DFT results

[HSE06@PBE] ordered Hf₀.₅Zr₀.₅O₂ (Cmmm, No. 65): calculated band gap = 5.59 eV
[AM05] BiTaSe₄ (bismuth tantalum selenide) (Cmmm, No. 65): density of states within about 0.2 eV of the Fermi level = 0.231 states/eV per atom
[vdW-DF-cx] AuPSSe (R3m), at 3 GPa: volume = 19.8 Å³/atom
[DFT (PBE)] intermetallic CuZn (R-3m, No. 166), under biaxial strain of +0.75% in the (0001) plane (remark: doubtful): energy relative to the unstrained cell = 1.370 meV/atom
[r2SCAN meta-GGA] potassium tetrafluoroindate (I-4m2, No. 119): electron effective mass = 0.72 m_e
[DFT (PBEsol)] Ti₂CS₂ (I4/mmm, No. 139), pressurized to 8 GPa (remark: doubtful): density of states within about 0.2 eV of the Fermi level = 0.304 states/eV per atom
[HSE06 hybrid DFT] WSSe (P-6m2, No. 187): calculated band gap = 1.27 eV [observed: WSSe (P3m1): optical gap 1.89 eV (film, 1 layer, 4 K, reflectance contrast and photoluminescence)]
[PW91] ordered Mg₀.₃₇₅Zn₀.₆₂₅O (Pm, No. 6), +2% axial strain along [001] at fixed cross-section: electron effective mass = 0.24 m_e
[PBE+D3(BJ)] WMoS₂Se₂ (P3m1, No. 156), under uniaxial strain of -1% in the [11-20] direction (remark: doubtful: the gap is so narrow that the bands may be inverted): hole mass (harmonic mean over directions) = 1.023 m_e
[DFT (PBEsol)] Co₂PtNiSi₄ (cobalt platinum nickel silicide) (Pm, No. 6), under biaxial strain of -1% in the (001) plane: lattice constant a = 5.091 Å, lattice constant b = 3.294 Å, lattice constant c = 5.848 Å, density = 8.195 g/cm³, mean distance to the nearest neighbour = 2.271 Å, shortest distance from Co to its first shell of neighbours = 2.218 Å
[DFT-LDA] lithium aluminum ditelluride (Amm2, No. 38): formation energy = -0.50 eV/atom
[MEAM (force field)] intermetallic CoNiAl₂ (Cmmm, No. 65), under biaxial strain of +1% in the (001) plane (remark: doubtful: it relaxed to a cell whose proportions differ from the given one's by over 8%): energy relative to the unstrained cell = 1.459 meV/atom, mean in-plane stress, positive in tension = 1.835 GPa